Simulation summary

Fe2Co4ZnSi (P4/mmm), 1 + 1 superlattice
functional: HISS
density of states within about 0.4 eV of the Fermi energy: 0.377 states/eV per atom
near-E$_F$ spin polarization: -39.56 %
highest spin moment of any atom: 3.227 Bohr magnetons

tetragonal Re2AlGaSi2 (#99), 1:1 superlattice
functional: PBEsol
remark: doubtful: the gap is so narrow that the bands may be inverted
directionally averaged hole effective mass (harmonic mean): 0.246 m0

trigonal SnTeSe (No. 156), 3/3 SL
functional: LDA
calculated VBM–CBM gap: 0.00 eV

monoclinic MgSnPAs (No. 9)
functional: MS-B86bl
directionally averaged hole effective mass (harmonic mean): 0.252 m0

orthorhombic In$_3$Ga$_3$P$_4$As$_2$ (No. 21), 1/1 SL
functional: LDA
remark: doubtful: it includes the strain energy of another functional's geometry
formation energy from the elements: -0.27 eV atom⁻¹

orthorhombic Co$_2$NiCuIn$_4$ (No. 25)
functional: AM05
magnetic moment: 0.07 Bohr magnetons per atom

tetragonal GdYIn$_2$Al$_4$ (No. 123), 1/1 SL
functional: HSE06
formation energy from the elements: -0.43 eV atom⁻¹

LiNbO3-type magnesium titanium trioxide (No. 161)
functional: rigid-ion Morse (force field)
arithmetic mean of the Voigt and Reuss shear moduli: 103.7 GPa
Young's modulus (Voigt–Reuss–Hill average): 264.3 GPa
C$_{11}$: 344.7 GPa
C$_{12}$: 127.0 GPa
C$_{13}$: 119.3 GPa
C$_{33}$: 333.0 GPa

tetragonal VCuIn (No. 129)
functional: optB88-vdW
density of states within about 0.4 eV of the Fermi energy: 0.566 states/eV per atom

orthorhombic Ag$_2$O$_3$ (silver sesquioxide) (No. 43)
functional: MACE-MPA-0+D3(BJ) (machine-learned potential)
formation energy from the elements: -0.09 eV atom⁻¹
measured: formation enthalpy = 33.9 kJ/mol, or 0.0703 eV/atom (298 K)

monoclinic TaTiSi$_4$ (No. 13), 2/2 SL
functional: PBEsol
calculated VBM–CBM gap: 0.00 eV

hexagonal ordered Hf$_{0.5}$Ti$_{0.5}$S$_2$ (No. 187), 1/1 SL
functional: r2SCAN+D3(BJ)
ρ$_{calc}$: 4.734 g/cm³
average nearest-neighbour interatomic distance: 2.498 Å
unit cell dimension a: 3.431 Å
avg. distance from Ti to its 6 NNs: 2.468 Å
avg. distance from Hf to its 6 NNs: 2.528 Å

monoclinic BaSrCu$_2$Si$_4$ (No. 12), 2/2 SL
functional: PBEsol
V/N: 19.6 A^3/atom

B2 VFe
functional: PET-OMat-S (machine-learned potential)
V/N: 11.9 A^3/atom
measured: volume = 12.32 Å³/atom (diffraction)

trigonal Ba$_2$SrBi$_2$ (No. 164)
functional: r²SCAN
calculated VBM–CBM gap: 0.53 eV

monoclinic K$_2$Al$_2$SeS$_3$ (No. 8)
functional: PBEsol
speed of sound (shear waves, polycrystal): 3.353 km s⁻¹
θ$_D$ from elastic constants: 401.8 K

tetragonal ordered Co$_3$Al$_{0.5}$Ga$_{0.5}$ (No. 123), 1/1 SL
functional: MS-PBEl
density of states within about 0.4 eV of the Fermi energy: 0.558 states/eV per atom
near-E$_F$ spin polarization: -35.82 %
highest spin moment of any atom: 1.592 Bohr magnetons

orthorhombic Ta$_4$CoNi (No. 67), 1/1 SL
functional: PBEsol
V/N: 15.1 A^3/atom

orthorhombic LaPtGe$_2$ (No. 63)
functional: HSE06
formation energy from the elements: -1.07 eV atom⁻¹

orthorhombic YSi$_3$ (No. 63)
functional: PBEsol
density of states within about 0.4 eV of the Fermi energy: 0.337 states/eV per atom

orthorhombic Mg$_2$Pd$_3$Au$_3$ (No. 25), 1/1 SL
functional: PET-OMat-S (machine-learned potential)
compression modulus: 118 GPa

Nb2Co4AlGa (P4/nmm), 2 + 2 superlattice
functional: PBEsol
density of states within about 0.4 eV of the Fermi energy: 0.529 states/eV per atom
near-E$_F$ spin polarization: 9.08 %
highest spin moment of any atom: 0.990 Bohr magnetons
MAE per atom (> 0 for easy axis): 0.001 meV atom⁻¹
MCA energy density (+ easy axis, − easy plane): 0.014 MJ/m³
μ$_{orb}$ of the most magnetic element: 0.035 Bohr magnetons

Ca2PtRhSi2 (P-4m2), 1 + 1 superlattice
functional: LAK
density of states within about 0.4 eV of the Fermi energy: 0.521 states/eV per atom

rhombohedral ordered Pd$_3$Al$_{0.5}$In$_{0.5}$ (No. 166), 2/2 SL
functional: r²SCAN
density of states within about 0.4 eV of the Fermi energy: 0.714 states/eV per atom